Computed values

| Formula | Symmetry | System | Functional | Remark | Result | experiment |
|---|---|---|---|---|---|---|
| W₄Sn₃MoS₁₆ (tungsten tin molybdenum sulfide) | P6̄m2 | - | PBE | doubtful: it includes the strain energy of another functional's geometry | formation energy -0.38 eV per atom | - |
| FeCo2Pd | P4mm | (110) surface, 5.6 Å film | PBE | - | surface energy 2.00 J/m² | - |
| GeSi₃ | Pmn2₁ | - | HSE06@PBE | - | calculated smallest direct gap 1.205 eV | - |
| Hf₂Te₃S₃ | Pm | - | PBE+D3(BJ) | - | mean spacing of the layers 9.582 Å | - |
| Bi₂SbGaTe₆ | Cm | sheet, 1 monolayer | r2SCAN+rVV10 | - | formation energy -0.14 eV per atom | - |
| intermetallic WMo | Cmmm | niobium replacing molybdenum, 12.5% Nb-doped | PBEsol | - | density of states within about 0.4 eV of the Fermi level 0.510 states/eV per atom | - |
| (100)-oriented theta-alumina surface | - | 5.7 Å thin film | PBEsol | - | ionization potential 7.03 eV | - |
| intermetallic Ta₂NbRu₉ | Cmmm | - | r2SCAN | - | lattice constant a 5.480 Å; lattice constant b 16.44 Å; lattice constant c 3.879 Å | - |
| As2Te3 | C2/m | Mg substituting for As (next to 6 Te), 1 in 12 | r2SCAN+rVV10 | - | substitution energy -1.42 eV | - |
| anduoite (ruthenium diarsenide) | - | (010) slab, 9.3 Å thin film | r2SCAN | doubtful: the k-mesh, or the interpolation on it, may be too coarse | work function 5.02 eV | - |
| In₂SeS | Cm | - | PBE+D3(BJ) | - | volume 27.7 Å³ per atom | - |
| potassium iodide | - | (001) film, ~10 Å thick | PBE+D3 | - | electron affinity 1.72 eV | - |
| ZnMgSSe | R3m | - | PET-OMAD-S+D3(BJ) (machine-learned potential) | - | volume 21.7 Å³ per atom | - |
| rhombohedral bismuth ferrite | R3c | neutral iron vacancy defect, periodic cell with 30 atoms | PBE | - | mean outward shift of the defect site's first shell of neighbours 0.242 Å; largest shift of a host atom 0.293 Å | - |
| (101̄0)-oriented wurtzite silicon carbide surface | - | 13.4 Å layer with hydrogen surface passivation | HSE06@PBE | - | ionization potential 5.51 eV | - |
| Mg₂Zn₃O₅ (magnesium zinc oxide) | Imm2 | - | MACE-MPA-0 (machine-learned potential) | - | volume 12.3 Å³ per atom | - |
| Na₂TaNbO₆ (sodium tantalum niobium oxide) | R3 | - | PBEsol | - | mean electronic relative permittivity 5.412; long-wavelength refractive index (mean over directions) 2.326; birefringence (extraordinary less ordinary index) -0.019 | - |
| Ba₃P (barium phosphide) | P3̄1m | strontium replacing barium, 1-in-18 replacement | BLYP | doubtful: it includes the strain energy of another functional's geometry | substitution energy -0.13 eV | - |
| (112̄0)-oriented intermetallic AuCuSn₂ surface | P3̄m1 | 8.6 Å thin film | PBEsol | - | density of states within about 0.2 eV of the Fermi level 0.447 states/eV per atom | - |
| aluminum arsenide | I4̄m2 | neutral aluminum self-interstitial, (001) biaxial strain ε = -1%, 32-atom cell, Al-rich limit | MACE-MPA-0 (machine-learned potential) | - | formation energy 2.05 eV | - |
| Mo₂SeS₃ | Cm | sheet, 1 monolayer | LDA | - | calculated band gap 1.73 eV | Mo2SeS3 (alloy, P63/mmc): optical gap 1.79 eV (1 layer, photoluminescence) |
| intermetallic RuNi | P4/mmm | - | PBEsol | - | density of states within about 0.2 eV of the Fermi level 1.366 states/eV per atom; mean Fermi velocity 3.710 10⁵ m/s | - |
| B2 ZnTi | Pm3̄m | molybdenum replacing titanium, 1-in-16 replacement | PBE | - | lattice constant a 3.140 Å; mean distance from the doped site to its 8 nearest neighbours 2.748 Å; change in volume per atom -0.454 % | - |
| PtSnS₂Se₂ | C2/m | sheet, 2-layer-thick film | PBE+D3(BJ) | - | calculated smallest direct gap 0.916 eV | - |
| Co₄NiPt₃B₄ (cobalt nickel platinum boride) | Amm2 | - | PBE | doubtful: it includes the strain energy of another functional's geometry | energy of mixing from CoNiB and CoPtB in the Fmmm structure -33.72 meV/atom | - |
| ThCr2Si2 | I4/mmm | neutral H interstitial, 25-atom cell, from the pure elements | optB86b-vdW | doubtful: it includes the strain energy of another functional's geometry | formation energy 0.27 eV | - |
| (110)-oriented GeSiO₄ surface | C222₁ | 10.2 Å thin film | HSE06@PBE | - | calculated band gap 5.81 eV | - |
| Li₂MnN₂ (lithium manganese nitride) | P3̄m1 | - | WC | - | calculated widest gap near the Fermi level 0.254 eV; calculated gap between filled and empty levels 0.254 eV | - |
| intermetallic GaSn | - | (100) film, thickness ≈ 11 Å, Ge substituted for the outermost Sn | PW91 | - | density of states within about 0.2 eV of the Fermi level 0.489 states/eV per atom | - |
| Pt₂Si₃ (platinum silicide) | P6₃/mmc | (0001) slab, 6.0 Å thin film | rSCAN | - | work function 4.33 eV | - |
| γ-copper(I) bromide | F4̄3m | - | PBE0 | - | calculated band gap 2.29 eV | band gap 3.08 eV (cubic (Td), single crystal, direct) |
| Li₃AuS₂ (lithium gold sulfide) | Ibam | - | PBEsol | - | volume 16.9 Å³ per atom | volume 17.04 Å³/atom (153 K, diffraction) |